Calculated properties

We ran LAK on SrMgS₂ (space group No. 166) and found that its volume per atom is 22.6 Å^3/atom.
We ran DFT (PBE) on Pb₃Zr₂TiO₉ (space group No. 6) and found that its volume per atom is 14.5 Å^3/atom.
We ran MACE-MPA-0 (machine-learned potential) on inverse spinel MgGa2O4 (space group Imma) (-1.6% uniaxial strain along [010]) and found that its volume per atom is 10.4 Å^3/atom.
We ran PET-OMat-S (machine-learned potential) on MoIr3 (space group P63/mmc) and found that its volume per atom is 14.6 Å^3/atom. Measurements on it find a volume of 14.29 Å³/atom (diffraction).